According to PBE+D3, InAlBi2 (Amm2) (remark: doubtful: it includes the strain energy of another functional's geometry) has a formation energy from the elements of 0.1 eV per atom. According to PBE+D3(BJ), zirconium tetrachloride (#15) has a min. optical phonon freq. at Γ (imag. as negative) of 50.54 1/cm, a mean electronic dielectric constant ε∞ of 3.377 and a direction-averaged n(0) of 1.838. According to SevenNet-l3i5 (machine-learned potential), cubic perovskite barium zirconate (initialized in the R3m phase) has an average volume per atom of 15 Å³ per atom. Measurements on it find a volume of 14.73 Å³/atom (diffraction). At the r²SCAN level, Ti2IrPdSi4 (Pm) (-1.5% uniaxial strain along [010]) shows an a of 4.779 Å, a b-axis lattice constant of 3.839 Å, a c of 6.436 Å, a density of 7.247 g/cc, an average nearest-neighbor distance of 2.455 Å and a shortest Ir–neighbor distance in the first coordination shell of 2.390 Å.